Simulation summary

We ran LDA on BaSrTiSeS3 (P21) (remark: doubtful) and found that its hole mass (harmonic mean over directions) is 1.000 m_e. We ran HSEsol on half-Heusler RuNbSb (F-43m, #216) (-3.6% (001) biaxial strain) and found that its calculated smallest direct gap is 2.017 eV. When Ga2ZnGeN4 (I-42m, #121) is calculated with HSE06, the calculated smallest direct gap is 2.993 eV. Measurements on Ga2ZnGeN4 (alloy, P63mc) find a band gap of 3.02 eV. When cubic ZrMnF6 is calculated with optB88-vdW+SOC, the calculated band gap is 2.5 eV. When Zr4SnC2As (P-6m2) is calculated with AM05, the volume is 17 Å³/atom. We ran MS-PBEl on FeSi2 (Fm-3m, #225) (+1.2% (001) biaxial strain) and found that its density of states within about 0.2 eV of the Fermi level is 0.872 states/eV per atom, its mean Fermi velocity is 4.116 10⁵ m/s, its energy relative to the unstrained cell is 1.341 meV/atom and its mean in-plane stress, positive in tension is 1.568 GPa. When Cd2STe (I-42d, #122) is calculated with HSE06, the calculated smallest direct gap is 1.582 eV. When Hf2ZrVN4 (P4mm) is calculated with PBEsol (remark: not the ground state), the calculated band gap is 0.0 eV. We ran HSE06 on Zn2SSe (I-42d, #122) and found that its lattice constant a is 5.563 Å, its lattice constant c is 11.11 Å, its density is 4.669 g/cm³, its mean distance to the nearest neighbour is 2.383 Å, its shortest distance from Zn to its first shell of neighbours is 2.358 Å and its longest distance from Zn to its first shell of neighbours is 2.461 Å. When TiVCo2As2 (P-4m2) is calculated with PET-OMat-S (machine-learned potential), the formation energy is -0.6 eV/atom. We ran HISS on AuLa2LiO2Te2 (P-4m2, #115) (-0.75% (001) biaxial strain) and found that its calculated smallest direct gap is 2.534 eV, its energy relative to the unstrained cell is 1.010 meV/atom and its mean in-plane stress, positive in tension is -1.004 GPa. When B19 IrW (-0.75% (010) biaxial strain) is calculated with HSE06, the volume is 15 Å³/atom. In the lab, unstrained IrW (Pmma) shows a volume of 14.78 Å³/atom (diffraction). When Hf2PbCaO6 (Imm2, #44) (+1% (100) biaxial strain) is calculated with B1WC, the calculated smallest direct gap is 4.553 eV. We ran PBEsol on PbHgLi2O4 (I-42m, #121) and found that its lowest optical phonon at the zone centre (negative if imaginary) is 50.56 cm⁻¹. When NiCoLaP2 (I-4m2, #119) (+1% (001) biaxial strain) is calculated with PBEsol (remark: without LO-TO splitting), the highest zone-center phonon frequency is 348 cm-1. We ran HSE06 on MgCd2S3 (I-4m2) and found that its calculated band gap is 2.8 eV. When Mg2AsP7 (P1, #1) is calculated with PBEsol, the lowest optical phonon at the zone centre (negative if imaginary) is 111.5 cm⁻¹. When Al2InN3 (I-4m2, #119) (under 20 GPa pressure) is calculated with PET-OMat-S (machine-learned potential), the mean lattice thermal conductivity at 300 K is 106.3 W/(m K), the lattice thermal conductivity across the c axis at 300 K is 133.9 W/(m K) and the mean lattice thermal conductivity at 300 K with a single isotope of each element is 107.2 W/(m K). We ran OFR2 on GaMgCaSr (F-43m, #216) and found that its formation energy is -0.2 eV/atom. When BaEu4Y (P4/mmm) is calculated with PBEsol, the volume is 39 Å³/atom. When ZnPtSr2 (Amm2, #38) is calculated with PBEsol, the bulk modulus is 38 GPa. When Sn2Ge2STe3 (R3m, #160) is calculated with PBEsol, the elastic constant C33 is 52.76 GPa, the elastic constant C44 is 34.11 GPa, the Poisson's ratio (Hill average) is 0.239, the longitudinal speed of sound in a polycrystal is 3.579 km/s, the transverse speed of sound in a polycrystal is 2.096 km/s and the elastic Debye temperature is 231.3 K. We ran r2SCAN+D3(BJ) on BeLiAs (P-6m2, #187) and found that its volume is 14 Å³/atom. Experiment gives BeLiAs (P4/nmm) a volume of 14.57 Å³/atom (diffraction). We ran GFN1-xTB (tight binding) on BAl3P3As (P3m1, #156) and found that its elastic constant C44 is 30.34 GPa, its Poisson's ratio (Hill average) is 0.316, its Vickers hardness (empirical estimate) is 5.334 GPa, its longitudinal speed of sound in a polycrystal is 6.835 km/s, its transverse speed of sound in a polycrystal is 3.542 km/s and its elastic Debye temperature is 441.3 K.